Q: What does vdW-DF give for a sheet of VTeSe (remark: doubtful: it includes the strain energy of another functional's geometry)?
A: The energy of formation is -0.4 eV per atom.

Task: estimate the GGA-PBE result for FeCo2Ni (P4/mmm) (remark: doubtful: it includes the strain energy of another functional's geometry).
Answer: energy of formation 0.0 eV per atom

Q: What does GGA-PBE give for Co2GeSi (Pmn21)?
A: The density of states within about 0.4 eV of the Fermi level is 0.571 states/eV per atom, the spin polarisation near the Fermi level is -20.04 % and the largest spin moment on one atom is 0.368 μB.

Q: What does revPBE give for ZrTi (P-3m1) (4 + 4 superlattice)?
A: The calculated band gap is 0.0 eV.

Task: estimate the PBE+D3(BJ) result for WMoSeSTe2 (No. 156) (1 + 1 superlattice).
Answer: highest zone-centre vibration of the computed cell 408.7 cm⁻¹

Task: estimate the PBE+SOC result for W (Im-3m).
Answer: density of states within about 0.4 eV of the Fermi level 0.442 states/eV per atom

Q: What does GGA-PBE give for AlAg (No. 129) (2 + 2 superlattice)?
A: The density is 6.584 g/cm³, the mean distance to the nearest neighbour is 2.840 Å, the lattice constant a is 2.871 Å, the lattice constant c is 8.250 Å, the mean distance from Al to its 12 nearest neighbours is 2.862 Å and the mean distance from Ag to its 12 nearest neighbours is 2.912 Å.

Q: What does GGA-PBE give for Y2ScInN4 (No. 166) (1 + 1 superlattice)?
A: The hole mass (harmonic mean over directions) is 0.550 m_e.

Task: estimate the r²SCAN result for Cs2Cd2Br3Cl3 (R-3m) (2 + 2 superlattice).
Answer: energy of formation -1.7 eV per atom

Q: What does GGA-PBEsol give for cubic perovskite AlLaO3?
A: The volume is 11 Å³ per atom.
As measured, it has a volume of 11.11 Å³/atom (diffraction).

Task: estimate the r²SCAN result for a sheet of TiSe2 (two layers, parallel, Se over a deeper Se).
Answer: density of states within about 0.2 eV of the Fermi level 0.238 states/eV per atom

Q: What does PBE0+D3(BJ)-ATM give for CuAgAl2Se4 (No. 7) (2 + 2 superlattice)?
A: The calculated band gap is 2.7 eV.